Crystal, Space group, Case, Method, Remark, Result, experiment
CsCl-type InRh, -, -, PBE, -, V/N 17.0 Å^3/atom, volume = 16.32 Å³/atom (diffraction)
HgMg₃S₃Se, "P3m1, no. 156", -, SevenNet-0 (machine-learned potential), -, V/N 24.9 Å^3/atom, -
Mg₃S₂Se, "P3m1, no. 156", -, PW91, -, formation enthalpy -1.40 eV per atom, -
WMoS₂Se₂, "P-6m2, no. 187", "+1% uniaxial strain along [1-100], other dimensions held", GFN1-xTB (tight binding), doubtful: it relaxed to a cell whose proportions differ from the given one's by over 8%, calculated VBM–CBM gap 0.47 eV, "WMoS2Se2 (alloy, P63/mmc): optical gap = 1.74 eV (nanostructure, UV-Vis absorbance)"